{"formula": "Ru₃O₄", "sg": "Fd3̄m, #227", "xc": "DFT-PBEsol", "net moment [μB/atom]": 0.1}
{"formula": "GaAlNP", "sg": "P3m1, #156", "xc": "PBEsol+D3(BJ)", "calculated band gap [eV]": 0.0}
{"formula": "Cd₃Se₂Te", "sg": "P3m1, #156", "xc": "B3LYP", "calculated smallest direct gap [eV]": 1.136}
{"formula": "Ag2S", "sg": "Fm-3m", "xc": "DFT-PBEsol", "volume [Å³/atom]": 19, "observed": "Ag2S (P21/c): volume = 18.90 Å³/atom (diffraction)"}
{"formula": "ordered Si₀.₅Ge₂.₅N₄", "sg": "Pm, #6", "case": "biaxially strained by +1% in the (001) plane", "xc": "SevenNet-l3i5 (machine-learned potential)", "volume [Å³/atom]": 12}
{"formula": "ordered W₀.₆₂₅Mo₀.₃₇₅", "sg": "P2, #3", "case": "[001]–[010] shear strain: +3.38%", "xc": "DFT-r2SCAN", "density of states within about 0.2 eV of the Fermi level [states/eV per atom]": 0.453, "energy relative to the unstrained cell [meV/atom]": 8.132, "shear stress [GPa]": 4.805}
{"formula": "Cu₂ScAlO₄", "sg": "P3̄m1, #164", "xc": "DFT-PBE", "bulk modulus [GPa]": 147}
{"formula": "AgCrSe₂", "sg": "R3m, #160", "case": "biaxially strained by +0.5% in the (0001) plane", "xc": "PBE0", "net moment [μB/atom]": 0.8, "observed": "unstrained AgCrSe2 (hexagonal delafossite-type, polar R3m): saturation moment per atom = 0.7 μB (single crystal, in a saturating field, pulsed-field magnetization)"}
{"formula": "HfOs", "sg": "Pm3̄m, #221", "xc": "DFT-r2SCAN", "density of states within about 0.2 eV of the Fermi level [states/eV per atom]": 0.143}
{"formula": "HfPd₂Te₄Se₂", "sg": "P3m1, #156", "case": "biaxially strained by -1.6% in the (0001) plane", "xc": "PBE+D3(BJ)", "lattice constant a [Å]": 3.832, "lattice constant c [Å]": 16.63, "density [g/cm³]": 8.322, "mean distance to the nearest neighbour [Å]": 2.678, "shortest distance from Hf to its first shell of neighbours [Å]": 2.861, "longest distance from Hf to its first shell of neighbours [Å]": 2.863}
{"formula": "ZnAl₂PbO₆", "sg": "P6̄m2, #187", "xc": "SevenNet-l3i5 (machine-learned potential)", "volume [Å³/atom]": 12}
{"formula": "HfSSe", "sg": "P3m1", "xc": "DFT-HSE06", "calculated smallest direct gap [eV]": 1.782}
{"formula": "PdNi₆AgIn₄", "sg": "Pmm2, #25", "case": "biaxially strained by +1.5% in the (001) plane", "xc": "DFT-r2SCAN", "density of states within about 0.4 eV of the Fermi level [states/eV per atom]": 0.710}
{"formula": "Ru", "sg": "Fm3̄m, #225", "xc": "CHGNet 0.3.0 (machine-learned potential)", "volume [Å³/atom]": 14, "observed": "Ru (P63/mmc): volume = 13.57 Å³/atom (diffraction)"}
{"formula": "LiCrS₂", "sg": "C2/m, #12", "xc": "DFT-PBEsol", "shortest distance from S to its first shell of neighbours [Å]": 2.377, "longest distance from S to its first shell of neighbours [Å]": 2.566}
{"formula": "alpha-KHF2", "sg": "I4/mcm", "case": "+1.5% uniaxial strain along [110]", "xc": "DFT (LDA)", "energy relative to the unstrained cell [meV/atom]": 0.555, "uniaxial stress, positive in tension [GPa]": 0.941}